Calculated properties

## MgFeF6 [R-3], +0.8% biaxial strain in the (0001) plane
r2SCAN meta-GGA results
remark: doubtful: two programs disagree under PBEsol
density of states within about 0.2 eV of the Fermi level: 0.601 states/eV per atom
spin polarisation near the Fermi level: 100 %

## MgRh5 [No. 189], +2% biaxial strain in the (0001) plane, other dimensions held
r2SCAN meta-GGA results
density of states within about 0.2 eV of the Fermi level: 1.244 states/eV per atom
energy relative to the unstrained cell: 16.14 meV/atom
mean in-plane stress, positive in tension: 8.479 GPa

## LuAl [No. 221], -0.8% uniaxial strain along [001]
r2SCAN+SOC results
density of states within about 0.2 eV of the Fermi level: 0.366 states/eV per atom
mean Fermi velocity: 6.863 10⁵ m/s
energy relative to the unstrained cell: 0.148 meV/atom
uniaxial stress, positive in tension: -0.266 GPa

## VTa [No. 65]
HISS results
density of states within about 0.2 eV of the Fermi level: 1.074 states/eV per atom
mean Fermi velocity: 4.795 10⁵ m/s

## ScPtPdIn [No. 216], -1.2% biaxial strain in the (111) plane
HSE06 hybrid DFT results
density of states within about 0.2 eV of the Fermi level: 0.373 states/eV per atom
mean Fermi velocity: 8.453 10⁵ m/s
energy relative to the unstrained cell: 4.162 meV/atom
mean in-plane stress, positive in tension: -3.248 GPa

## rhombohedral LaFeO3 [R-3c]
PBEsol+SOC results
density of states within about 0.2 eV of the Fermi level: 0.593 states/eV per atom
largest spin moment on one atom: 3.169 μB
largest orbital moment on one atom, in size: 0.061 μB
experiment: LaFeO3 (orthorhombic perovskite, Pnma): ordered moment 4.6 μB (for Fe)

## MoAlO4 [No. 65]
DFT (PBEsol) results
density of states within about 0.2 eV of the Fermi level: 0.234 states/eV per atom
shear modulus (Hill average): 139.1 GPa
Young's modulus (Hill average): 350.8 GPa
Poisson's ratio (Hill average): 0.261
longitudinal speed of sound in a polycrystal: 9.041 km/s
transverse speed of sound in a polycrystal: 5.143 km/s

## IrIn6 [P4/mmm], +1.5% biaxial strain in the (110) plane
DFT (PBEsol) results
remark: doubtful
density of states within about 0.2 eV of the Fermi level: 0.475 states/eV per atom

## YHfAl6 [No. 187]
HISS+SOC results
density of states within about 0.2 eV of the Fermi level: 0.206 states/eV per atom

## HfTiMoPt [No. 99]
DFT (PBEsol) results
density of states within about 0.2 eV of the Fermi level: 0.698 states/eV per atom
mean Fermi velocity: 3.557 10⁵ m/s

## ZrNbC2 [No. 166]
HSE06 hybrid DFT results
density of states within about 0.2 eV of the Fermi level: 0.267 states/eV per atom
mean Fermi velocity: 7.670 10⁵ m/s

## CuAuIn2 [No. 123], at 10 GPa
r2SCAN+SOC results
density of states within about 0.2 eV of the Fermi level: 0.265 states/eV per atom

## Sr3ZnMg3Si2 [P-62m], on the lattice of Sr3ZnAl3Si2
DFT-LDA results
density of states within about 0.2 eV of the Fermi level: 0.719 states/eV per atom

## NbWAl [No. 107]
SOGGA results
density of states within about 0.2 eV of the Fermi level: 0.501 states/eV per atom
mean Fermi velocity: 3.907 10⁵ m/s
Drude plasma energy (mean over directions): 3.694 eV
Drude plasma energy (in the basal plane): 3.482 eV
Drude plasma energy (along c): 4.086 eV
resistivity times mean free path, ρλ (mean over directions): 17.03 10⁻¹⁶ Ω m²

## CaAuC2 [Amm2]
HSE06 hybrid DFT results
density of states within about 0.2 eV of the Fermi level: 0.183 states/eV per atom
mean Fermi velocity: 6.549 10⁵ m/s

## LaAgSb2 [No. 129]
AM05 results
density of states within about 0.2 eV of the Fermi level: 0.241 states/eV per atom

## Al3W2V [No. 123], on the lattice of Ta3W2V
r2SCAN meta-GGA results
density of states within about 0.2 eV of the Fermi level: 0.743 states/eV per atom
spin polarisation near the Fermi level: 19.31 %
largest spin moment on one atom: 2.882 μB

## B2 TiRu, -1.5% uniaxial strain along [111]
DFT (PBEsol) results
density of states within about 0.2 eV of the Fermi level: 0.252 states/eV per atom
mean Fermi velocity: 7.370 10⁵ m/s
energy relative to the unstrained cell: 2.468 meV/atom
uniaxial stress, positive in tension: -3.802 GPa

## IrNiCuAl [No. 216], on the lattice of IrPtCuAl
HSE06 hybrid DFT results
density of states within about 0.2 eV of the Fermi level: 0.323 states/eV per atom
spin polarisation near the Fermi level: -23.55 %
largest spin moment on one atom: 0.759 μB

## Na2Ga2S3Se [No. 156], at 3 GPa
HSE06+D3(BJ) results
density of states within about 0.2 eV of the Fermi level: 0.347 states/eV per atom

## Sc2Zr2Ag [No. 139]
HSE06 hybrid DFT results
density of states within about 0.2 eV of the Fermi level: 1.119 states/eV per atom

## ZnSn2 [No. 12]
DFT (PBEsol) results
density of states within about 0.2 eV of the Fermi level: 0.474 states/eV per atom
mean Fermi velocity: 11.39 10⁵ m/s
Drude plasma energy (mean over directions): 10.05 eV
resistivity times mean free path, ρλ (mean over directions): 6.988 10⁻¹⁶ Ω m²

## TiRh2Al3 [No. 6]
DFT (PBEsol) results
density of states within about 0.2 eV of the Fermi level: 0.511 states/eV per atom
shear modulus (Hill average): 56.73 GPa
Young's modulus (Hill average): 151.3 GPa
Drude plasma energy (mean over directions): 2.986 eV
resistivity times mean free path, ρλ (mean over directions): 18.21 10⁻¹⁶ Ω m²
Poisson's ratio (Hill average): 0.334

## K2CdSnBi2 [P3m1], on the lattice of K2PbSnBi2
HSE06 hybrid DFT results
density of states within about 0.2 eV of the Fermi level: 0.130 states/eV per atom